DFT results

Q: What does the RPA on formation and cohesion (on r2SCAN's orbitals) give for intermetallic Mn7Fe [No. 229]?
A: The cohesive energy by the RPA is 2.59 eV per atom.

Q: What does the RPA on formation and cohesion (on r2SCAN's orbitals) give for bismuth niobium oxide (BiNbO4) [No. 52]?
A: The cohesive energy by the RPA is 5.45 eV per atom and the formation energy by the RPA is -2.23 eV per atom.

Q: What does the RPA on formation and cohesion (on r2SCAN's orbitals) give for B1 LiCl?
A: The cohesive energy by the RPA is 3.39 eV per atom and the formation energy by the RPA is -2.095 eV per atom.
Experimentally, LiCl (Fm-3m) has a cohesive energy of 3.5739 eV per atom (standard enthalpy of atomisation at 298 K) and a formation enthalpy of -408.5 kJ/mol (compiled standard enthalpy).

Task: estimate the the RPA on formation and cohesion (on r2SCAN's orbitals) result for delafossite CuYO2 [No. 166].
Answer: cohesive energy by the RPA 5.76 eV per atom and formation energy by the RPA -2.65 eV per atom